DFT results

Task: estimate the DFT code (r2SCAN) result for CuInSe2 grown at 600 °C (anion share 0.9, Cu share 0.8) with Zn at a doping level of 10^18 cm⁻³.
Answer: decimal logarithm of the hole number density per cubic centimetre 20.98, acceptor energy level 0.0386 eV and thermodynamic supersaturation -0.572 eV

Q: What does vdW-DF3-opt2 give for AsTeI (P3m1)?
A: The net magnetic moment μ is 0.0 μB per atom.

Task: estimate the rev-vdW-DF2 result for LaTe3 (lanthanum tritelluride) (P21/m).
Answer: density ρ 6.15 g/cm^3 and DOS at the Fermi level 0.781 per eV per atom
In experiments on LaTe3 (orthorhombic (pseudotetragonal), Cmcm), the density is 6.88 g/cm³.

Task: estimate the GGA-PBE result for HO–Si(NH)–O–Si–CN dimers at +1.5% strain.
Answer: strain plus steric repulsion energy 0.48 eV per dimer

Q: What does r²SCAN give for HoRuIrSi2 (P4/nmm) (remark: 4f moments left out)?
A: The net magnetic moment μ is 0.0 μB per atom.

Task: estimate the r²SCAN result for RaIr2Si2 (I4/mmm).
Answer: E_form -0.8 eV/atom

Task: estimate the r²SCAN result for the (112) surface of LaGaSi (I41md).
Answer: specific surface energy 0.9 J m-2

Q: What does RPBE with the computational hydrogen electrode give for Pt/Pd(111) at −2% strain?
A: The ORR overpotential is 0.480 V and the HER overpotential η_HER is 0.21 V.

Task: estimate the r²SCAN result for SrCuC (C2/m).
Answer: mean atomic volume 21 Å³/atom

Task: estimate the GGA-PBE result for NiAs-type IrSn.
Answer: mean atomic volume 20 Å³/atom
In the lab, it shows a volume of 19.05 Å³/atom (diffraction).

Q: What does r2SCAN+rVV10 give for Sr2InN (Cmcm)?
A: The density ρ is 4.92 g/cm^3, the energy relative to competing phases is 20 meV/atom, the E_coh is 3.52 eV/atom and the DOS at the Fermi level is 0.37 per eV per atom.

Q: What does r²SCAN give for Ca3(CN2)S2 (C2/m)?
A: The E_form is -1.7 eV/atom.

Task: estimate the r²SCAN result for neutral V_Si in Na2Si3O7 (disodium trisilicate) (C2/c).
Answer: total magnetic moment difference (cell with one vacancy minus perfect cell) 0.00 Bohr magnetons

Q: What does VASP (PBEsol with hybrid band edges) give for Si–10% Ge alloy with Ga and Sn concentrations of 10^20.35 and 10^20 cm⁻³ respectively, grown at 900 °C and a hydrogen partial pressure of 10^0 bar?
A: The decimal logarithm of the hole number density per cubic centimetre is 20.34, the acceptor energy level is 0.0396 eV and the thermodynamic supersaturation is 0.356 eV.

Q: What does r2SCAN+rVV10 give for Hg3S2F2 (I213)?
A: The net magnetic moment μ is 0.0 μB per atom.

Q: What does r2SCAN+rVV10 give for CsIrPtSb2 (I-4m2)?
A: The density ρ is 9.32 g/cm^3, the energy relative to competing phases is 75 meV/atom, the E_coh is 4.41 eV/atom and the DOS at the Fermi level is 0.62 per eV per atom.

Q: What does our DFT code (PBEsol) give for MoS2: monolayer MoS2 with 1 C and 1 H added, and 3 S removed, structure 6b48bc?
A: The net change in energy since the start is 0.38 eV.

Q: What does r2SCAN+rVV10 give for Sr3Cu2P2Se (R-3m)?
A: The E_form is -1.3 eV/atom.

Q: What does our DFT code (r2SCAN) give for CuGaS2, doped with 10^16.5 cm⁻³ Zn, grown at 925 °C with anion share 1 and copper share 1?
A: The acceptor energy level is 0.0851 eV and the thermodynamic supersaturation is -1.19 eV.

Task: estimate the ΔSCF r2SCAN with transition dipole from the orbitals result for OV (q = 0) in 3C-SiC with one back C and strain components (−2%, −0.9%, −2%).
Answer: radiative lifetime 26.2 ns

Task: estimate the HSE (33% exact exchange) with PBEsol spin-orbit shift result for ZnTe doped with phosphorus (10^17.5 cm⁻³) and sulfur (10^17.5 cm⁻³) at a growth temperature of 700 °C and an anion share of 0.5.
Answer: acceptor energy level 0.0447 eV

Task: estimate the r²SCAN result for interstitial H in GdAl4 (Imma).
Answer: binding energy of an extra hydrogen atom to the host lattice -0.37 eV, relaxation volume of one H interstitial 3.4 Å3 and change in total magnetic moment of the cell on adding one H atom 0.01 Bohr magnetons

Q: What does r2SCAN+rVV10 give for the LaPt(111) surface (Cmcm)?
A: The specific surface energy is 1.1 J m-2.

Q: What does r²SCAN give for LuRhCu4 (F-43m)?
A: The E_form is -0.3 eV/atom.

Q: What does RPBE give for NaVO2(OH)2 (Fdd2) (compare: mixture)?
A: The V0 (RPBE) is 12.81 Å³/atom and the energy of formation E_f at the RPBE level is -1.707 eV/atom.

Task: estimate the VASP (PBEsol with hybrid band edges) result for a sample of AlN with 10^17.9 Mg and 10^18.5 O dopant atoms per cubic centimeter that was grown at 900 °C (anion share 1, hydrogen pressure 10^0 bar) before annealing at 850 °C (remark: hydrogen from H2 or its compound with the anion, whichever gives it the lower chemical potential).
Answer: acceptor energy level 1.22 eV

Q: What does r²SCAN give for Mg2Zn11 (Pm-3)?
A: The E_form is -0.1 eV/atom.
Experimentally, it has a formation enthalpy of -0.09286 eV/atom (298 K, acid solution calorimetry).

Q: What does LDA give for ErNiBi (F-43m) (remark: 4f moments left out)?
A: The net magnetic moment μ is 0.0 μB per atom.

Task: estimate the r²SCAN result for the (110) surface of Ta3Ru2CuSn3 (Cc) (remark: may be polar).
Answer: specific surface energy 1.9 J m-2

Task: estimate the GGA-PBE result for silver–tin alloy (Sn content: 0.15%, grain size: 25 nm, boundary type: Σ5(310)).
Answer: energy change on segregation -0.257 eV

Q: What does the study of a defect (r2SCAN+rVV10, against HSE06's band edges) give for H_i in LiYTe2 (I41/amd)?
A: The defect formation energy at mid-gap under the most favorable growth conditions is 1.72 eV and the formation energy of H_i⁺ at the VBM relative to H2 gas is 0.95 eV.

Task: estimate the r²SCAN result for TaIr (Pmma).
Answer: E_form -0.6 eV/atom